HSE06 hybrid DFT run on InSrBa2 in #123 finished: volume = 50.8 Å³ per atom
BEEF-vdW run on ordered Ta0.8Nb0.2 in #2 finished: volume = 18.3 Å³ per atom
DFT (PBEsol) run on ZnAuZrHf in #99 finished: volume = 18.4 Å³ per atom
DFT-LDA run on TaAs in #109 finished: volume = 16.8 Å³ per atom
r2SCAN meta-GGA run on ordered Cs0.25Rb0.75Br2 in #8 finished: volume = 42.8 Å³ per atom
DFT (PBEsol) run on Cu2TiGe in #123 finished: volume = 13.3 Å³ per atom
HSE06 hybrid DFT run on layered hexagonal MoMgN2, [0001] axis strained uniaxially by +1% finished: volume = 9.6 Å³ per atom; vs expt.: unstrained MoMgN2 (P63/mmc): volume 9.68 Å³/atom (298 K, diffraction)
DFT (PBEsol) run on AlCa3O in #221, [110] axis strained uniaxially by +0.5% (remark: doubtful: the k-mesh, or the interpolation on it, may be too coarse) finished: volume = 22.0 Å³ per atom
GFN1-xTB (tight binding) run on Cu7Si in #225, [110] axis strained uniaxially by -0.5% finished: volume = 13.9 Å³ per atom
r2SCAN meta-GGA run on Mg2SiO4 in #227, +2% biaxial strain parallel to (110) finished: volume = 9.6 Å³ per atom; vs expt.: unstrained Mg2SiO4 (Fd-3m): volume 9.36 Å³/atom (diffraction)
r2SCAN+rVV10 run on Cs2Ge2BrCl5 in #8 finished: volume = 30.5 Å³ per atom
HSE06 hybrid DFT run on In4NAs3 in #38, -0.75% biaxial strain parallel to (001) finished: volume = 24.6 Å³ per atom